Computed values

Crystal; Symmetry; System; Theory; Remark; Result; measured
CaMg2Sb2; P-3m1; +1.2% biaxial strain in the (10-10) plane; GGA-PBEsol; -; cell volume per atom 28.2 Å^3/atom; unstrained CaMg2Sb2 (P-3m1): volume = 28.51 Å³/atom (diffraction)
Mo1 Se4 Zr1; -; 2D slab; rev-vdW-DF2; -; heat of formation -0.77 eV/atom; -
Mo1 O2 Pb1 S1; P4/mmm, no. 123; -; WC; -; calculated electronic band gap 0.00 eV; -
t-Te; -; -; GGA-PBEsol; -; "second-order elastic constant C44 45.76 GPa; ν_H 0.234; aggregate compressional wave velocity V_P 3.195 km s⁻¹; transverse elastic wave velocity in the polycrystal 1.882 km s⁻¹; θ_D from elastic constants 195.5 K"; C44 = 32.7 GPa (trigonal, single crystal, 298 K), Poisson's ratio = 0.33 (hexagonal), longitudinal speed of sound = 2610 m/s (hexagonal, 293 K), transverse speed of sound = 1.41 km/s (polycrystal, 98% dense, ultrasonic pulse-echo), Debye temperature = 153 K (trigonal)
Li2 Nb1 O6 Ta1; C2, no. 5; +1% uniaxial strain along [010]; GGA-PBEsol; -; conduction-band effective mass 1.84 m_e; -
Br1 O1 Y1; -; 2D slab; rev-vdW-DF2; -; EA 2.77 eV; -
SbTaCl8; Cmmm; -; PBE+D3(BJ); -; "cell length a 7.276 angstrom; lattice parameter b 9.964 angstrom; c lattice constant 7.474 angstrom; density 3.593 g/cm3; mean distance to the closest neighbouring atom 2.389 angstrom; smallest first-neighbour distance of tantalum 2.307 angstrom"; -
Pd1 Sn1; R-3m, no. 166; -; TPSS; -; "density of states N(E) averaged over approximately E_F ± 0.2 eV 0.545 states/eV per atom; avg. Fermi velocity v_F 6.827 10⁵ m/s; energy per atom referenced to the Pnma structure 178.0 meV/atom"; -
CoRu; Cmcm; -; GGA-PBEsol; -; heat of formation 0.13 eV/atom; -
ordered Cd0.25Zn0.75O; Cm, no. 8; -; GW (G0W0@PBE); -; calculated direct band gap 1.052 eV; Cd0.25Zn0.75O (alloy, P63mc): band gap = 2.46 eV (film, near-band-edge luminescence)
K1 La1 O6 Ti1 Zr1; P2/m, no. 10; -; HSE; -; calculated electronic band gap 3.57 eV; -
SnGe; P63mc; -; MACE-MPA-0 (machine-learned potential); -; energy per atom referenced to the Imm2 structure -43.59 meV/atom; -
Co5 Fe1 Pt6; Cmmm, no. 65; -; GGA-PBE; -; "density of states N(E) averaged over approximately E_F ± 0.4 eV 1.134 states/eV per atom; spin polarisation of the electronic states near the Fermi level -58.00 %; largest local magnetic moment (spin contribution) 2.980 μ_B"; -
Cr; Im-3m; -; GGA-PBE; doubtful; "second-order elastic constant C44 102.2 GPa; ν_H 0.288; aggregate compressional wave velocity V_P 7.582 km s⁻¹; transverse elastic wave velocity in the polycrystal 4.133 km s⁻¹; θ_D from elastic constants 607.2 K"; C44 = 100.8 GPa (single crystal, 300 K), Poisson's ratio = 0.21 (bcc), longitudinal speed of sound = 6.61 km/s, transverse speed of sound = 3980 m/s (A2 (bcc), 323 K), Debye temperature = 630 K (compiled low-temperature limit)
S4 Se4 Sn3 Zr1; -; 2D slab; GGA-PBE; -; "mean distance to the closest neighbouring atom 2.637 angstrom; thickness excluding van der Waals radii 3.430 angstrom; cell length a 3.767 angstrom; lattice parameter b 13.14 angstrom; ⟨d_NN⟩ (Zr site, 6-fold coordination) 2.660 angstrom"; -
Li4BaN2; I41/amd; -; PBE+D3(BJ); -; cell volume per atom 14.7 Å^3/atom; -